Simulation summary

crystal	space group	system	measured	theory	result
Ca10Ge16B6O51	Pba2	-	-	PBE0	unit-cell parameter a 15.126 Å; unit-cell parameter b 26.397 Å; c 4.726 Å
gamma-CuI	F-43m	-	volume = 29.08 Å³/atom (diffraction)	PBE+D3	volume per atom 26.6 Å3/atom
triclinic CuWO4	-	-	bulk modulus = 139 GPa (triclinic cuproscheelite, high-pressure powder x-ray diffraction)	HSE	bulk modulus B_0 99 GPa
NaAlGe	P4/nmm, #129	-	-	r2SCAN+D4	P-wave velocity 4.96 km/s; transverse sound speed c_T 2.92 km/s; Debye characteristic temperature 347 K
hauerite (MnS2)	-	-	-	HSEsol	isotropic modulus of rigidity 39.3 GPa; aggregate Young's modulus 99.7 GPa; polycrystalline Poisson's ratio ν 0.269; elastic stiffness coefficient c11 130 GPa; elastic stiffness coefficient c12 42.4 GPa; elastic stiffness coefficient c13 42.4 GPa
La2O2(SO4)	C2/c, #15	-	-	HSE	formation enthalpy -2.84 eV per atom
orthorhombic LuFeO3	-	on the r2SCAN+U structure	optical gap = 2.06 eV (taking the gap as direct, at an unstated temperature, from a Tauc plot of absorbance, on a powder)	r2SCAN+DMFT on the frontier bands at 600 K, paramagnetic	calculated energy gap 1.20 eV
ThCr2Si2-type LaPd2As2	-	-	-	PBE0	unit-cell parameter a 4.337 Å; c 10.296 Å
Li2O	Fm-3m, #225	-	Young's modulus = 140 GPa (ceramic), C11 = 202 GPa (300 K, inelastic neutron scattering), C12 = 21.5 GPa (300 K, inelastic neutron scattering)	r²SCAN	isotropic modulus of rigidity 76.0 GPa; aggregate Young's modulus 177 GPa; polycrystalline Poisson's ratio ν 0.162; elastic stiffness coefficient c11 219 GPa; elastic stiffness coefficient c12 21.3 GPa; elastic stiffness coefficient c13 21.3 GPa
YAlO3	Pnma	-	bulk modulus = 192 GPa (GdFeO3-type perovskite, isothermal, from high-pressure compression)	HSE	bulk modulus B_0 210 GPa
kesterite Cu2ZnGeS4	I-4	-	-	PBE0	volume per atom 18.9 Å3/atom
TlHgCl3	Pnma, #62	-	band gap = 2.74 eV (single crystal, 292 K, optical absorption edge)	PBE0	calculated minimum vertical gap between the valence and conduction bands 4.82 eV